Computed values

We ran GGA-PBEsol on HgMg2S2Se (P3m1) (remark: without LO-TO splitting) and found that its top zone-centre optical mode is 361 cm-1.
When Hf2V2GeSi (P4mm) is calculated with PET-OMat-S (machine-learned potential) (remark: without LO-TO splitting), the top zone-centre optical mode is 364 cm-1.
We ran GGA-PBEsol on Ba2HfZrO6 (P4/mmm) (at 4.5 GPa) (remark: without LO-TO splitting) and found that its top zone-centre optical mode is 766 cm-1.
We ran BLYP on SnSiO4 (Cmmm) (remark: without LO-TO splitting) and found that its top zone-centre optical mode is 769 cm-1.
We ran MACE-MPA-0+D3(BJ) (machine-learned potential) on In2Ga2AlSb5 (R3m) (remark: without LO-TO splitting) and found that its top zone-centre optical mode is 292 cm-1.
We ran r²SCAN on Sc3In2N5 (R-3m) (remark: without LO-TO splitting) and found that its top zone-centre optical mode is 642 cm-1.
We ran PET-MAD-S 1.6 (machine-learned potential) on Sc3AlN4 (I4/mmm) (-0.5% biaxial strain in the (001) plane) (remark: without LO-TO splitting) and found that its top zone-centre optical mode is 606 cm-1.
We ran r²SCAN on Ba2PSbO6 (Fm-3m) (remark: without LO-TO splitting) and found that its top zone-centre optical mode is 695 cm-1.
When anatase TiO2 (-1% biaxial strain in the (110) plane) is calculated with GGA-PBEsol (remark: without LO-TO splitting), the top zone-centre optical mode is 628 cm-1. When unstrained TiO2 (anatase, I41/amd) is measured, the highest zone-centre phonon is 639 cm⁻¹ (powder, Raman).
When Pt2Ru2GeSi3 (Pm) is calculated with PET-OMat-S (machine-learned potential) (remark: without LO-TO splitting), the top zone-centre optical mode is 410 cm-1.
When FeNiSi4 (R-3m) is calculated with PET-OMat-S (machine-learned potential) (remark: without LO-TO splitting), the top zone-centre optical mode is 351 cm-1.
We ran r²SCAN on ScAl3C3 (P6_3/mmc) (+2.25% biaxial strain in the (0001) plane, other dimensions held) (remark: without LO-TO splitting) and found that its top zone-centre optical mode is 836 cm-1.
When WMoS2Se2 (P3m1) (-3% biaxial strain in the (0001) plane) is calculated with PBE+D3(BJ) (remark: without LO-TO splitting), the top zone-centre optical mode is 448 cm-1.
We ran SevenNet-0 (machine-learned potential) on NbCu (P-6m2) (remark: without LO-TO splitting) and found that its top zone-centre optical mode is 192 cm-1.
When ZrTiS4 (P-3m1) (+3.6% shear strain between [0001] and [1-100]) is calculated with MACE-MPA-0+D3(BJ) (machine-learned potential) (remark: without LO-TO splitting), the top zone-centre optical mode is 344 cm-1.
We ran MACE-MPA-0 (machine-learned potential) on K2RuCl3Br3 (R3m) (remark: without LO-TO splitting) and found that its top zone-centre optical mode is 281 cm-1.
When Zr3Ag (Pm-3m) is calculated with r²SCAN (remark: without LO-TO splitting), the top zone-centre optical mode is 189 cm-1.
When SnZr2WS8 (P3m1) is calculated with GFN1-xTB (tight binding) (remark: doubtful: it relaxed to a cell whose proportions differ from the given one's by over 8%; without LO-TO splitting), the top zone-centre optical mode is 352 cm-1.
We ran PET-OMat-S (machine-learned potential) on Fe2CoPd2 (I4mm) (remark: without LO-TO splitting) and found that its top zone-centre optical mode is 257 cm-1.
We ran GGA-PBE on antifluorite K2Te (remark: without LO-TO splitting) and found that its top zone-centre optical mode is 106 cm-1.
We ran MACE-MPA-0 (machine-learned potential) on CoNi7Al8 (Pmmm) (remark: without LO-TO splitting) and found that its top zone-centre optical mode is 354 cm-1.
When CuAu-type NiPt is calculated with GGA-PBE (remark: without LO-TO splitting), the top zone-centre optical mode is 231 cm-1.
When RuAl2 (I4/mmm) (+1% biaxial strain in the (001) plane, other dimensions held) is calculated with optB88-vdW (remark: without LO-TO splitting), the top zone-centre optical mode is 433 cm-1.
When B11 ZrAg (P4/nmm) is calculated with GGA-PBEsol (remark: without LO-TO splitting), the top zone-centre optical mode is 213 cm-1.
When HfCrFe2 (P4/mmm) (-3.6% uniaxial strain along [001]) is calculated with PET-MAD-S 1.6 (machine-learned potential) (remark: without LO-TO splitting), the top zone-centre optical mode is 295 cm-1.
When Li2Cd2NAs (R3m) is calculated with PET-OMat-S (machine-learned potential) (remark: without LO-TO splitting), the top zone-centre optical mode is 402 cm-1.
When AlSe (C2/m) is calculated with PET-OMat-S+D3(BJ) (machine-learned potential) (remark: without LO-TO splitting), the top zone-centre optical mode is 459 cm-1.
We ran GGA-PBEsol on FeP (P6_3/mmc) (remark: without LO-TO splitting) and found that its top zone-centre optical mode is 371 cm-1.
We ran PET-MAD-S 1.6 (machine-learned potential) on MgAl (P4/mmm) (remark: without LO-TO splitting) and found that its top zone-centre optical mode is 296 cm-1.
When spinel Ge3N4 is calculated with GGA-PBEsol (remark: without LO-TO splitting), the top zone-centre optical mode is 826 cm-1. In experiments on Ge3N4 (Fd-3m), the highest zone-centre phonon is 856 cm⁻¹ (powder, Raman spectroscopy).
We ran GGA-PBEsol on GaAlN2 (P4/mmm) (on the lattice of ScAlN2) (remark: without LO-TO splitting) and found that its top zone-centre optical mode is 539 cm-1.
We ran MACE-MPA-0+D3(BJ) (machine-learned potential) on rutile SnO2 (+0.75% shear strain between [100] and [001]) (remark: without LO-TO splitting) and found that its top zone-centre optical mode is 726 cm-1. Experiment gives unstrained SnO2 (rutile, P42/mnm) a highest zone-centre phonon of 777 cm⁻¹ (single crystal, B2g mode).